formula, symmetry, theory, result, lab value
zirconium(I) chloride (ZrCl), "P-3m1, trigonal", r²SCAN+rVV10, volume 22 Å³ per atom, ZrCl (R-3m): volume 22.37 Å³/atom (diffraction)
La2NiIrO6, P21/c, r²SCAN, volume 12 Å³ per atom, -
Cs3Hg4F13, "I4/mmm, tetragonal", r²SCAN, computed band gap 0.0 eV, -
TiW4C5, "R3m, rhombohedral", r²SCAN, density 13.52 g/cm³; energy above competing phases 27 meV/atom; cohesive energy 7.79 eV/atom; states at Fermi level 0.11 per eV per atom, -
CsAgSiCl6, "P-1, triclinic", r²SCAN+rVV10, density 3.17 g/cm³; energy above competing phases 17 meV/atom; cohesive energy 3.34 eV/atom, -
NiAuF4, "P-1, triclinic", r²SCAN+U, volume 13 Å³ per atom, -
Li2Sr2W3O12, "R32, rhombohedral", HSE06, computed band gap 6.3 eV, -
CsGeCl3, Pm, "a learned potential, harmonic, on a structure that the potential relaxed and DFT didn't", "lowest optical phonon at Γ (negative if imaginary) by a learned potential -14 cm⁻¹; highest phonon at Γ without the LO shift by a learned potential 335 cm⁻¹; lowest phonon among the waves that double the cell (negative if imaginary) by a learned potential 10 cm⁻¹; most imaginary phonon (negative, or 0 if there is none) by a learned potential -14 cm⁻¹; top of the phonon spectrum by a learned potential 347 cm⁻¹", "CsGeCl3 (R3m): highest zone-centre phonon 237 cm⁻¹ (powder, unpolarised Raman)"
Li2ZnS2, P-4m2, r²SCAN+rVV10, volume 18 Å³ per atom, -
beta-bismuth(I) iodide, -, r²SCAN+D4, density 6.73 g/cm³; energy above competing phases 10 meV/atom, -
BSF, P3m1, rev-vdW-DF2, density 2.49 g/cm³; energy above competing phases -14 meV/atom, -
lead disulfide (PbS2), "I4/mcm, tetragonal", HSE06, computed least direct gap 1.37 eV, -